Computed values

compound	space group	functional	remark	transverse sound velocity vt of the polycrystalline aggregate [km s⁻¹]	elastic-constant Debye temperature TD [K]	experiment
Sc2AsSbO8	Cmmm, No. 65	PBEsol	-	4.400	651.5	-
InKCs2Cl4	Cm, No. 8	r2SCAN	-	1.191	118.3	-
ordered CdSe0.5Te0.5	P-4m2, No. 115	PBEsol	-	1.590	169.3	-
Cr2Fe5Ni	I4/mmm	PBEsol	doubtful	3.870	579.7	-
scandium niobate (ScNbO4)	Cmmm, No. 65	LDA	-	4.387	647.7	-
HgAg2SiS3Se	Cm, No. 8	PBEsol	-	1.705	202.9	-
VMnCsF6	P-31c, No. 163	SevenNet-0 (machine-learned potential)	-	1.638	201.8	-
Mn5P3	I4/mcm, No. 140	r2SCAN	-	3.576	512.2	-
Au3Ni3Mn2	Pmmm, No. 47	PBEsol	-	2.300	322.1	-
Be2HgTe3	Imm2, No. 44	r2SCAN	-	2.154	239.9	-
Zn2CaO3	Immm, No. 71	HSEsol	-	3.328	495.8	-
Ni2CuTi5	P42/mmc, No. 131	EAM (force field)	-	2.383	322.3	-
Pu	I4/mmm	PBEsol	-	1.135	139.7	Pu (P21/m): Debye temperature 207 K (polycrystal, from elastic constants, resonant ultrasound spectroscopy); Pu (alpha, P21/m): transverse speed of sound 1.49 km/s (298 K)
Mo5Mn4Ti	P4/mmm, No. 123	r2SCAN	doubtful	2.357	324.1	-
Cd3Zn2SSe4	Imm2, No. 44	PBEsol	-	1.929	220.5	-
Ag2CaS2	P-3m1, No. 164	PBEsol	-	2.376	292.4	-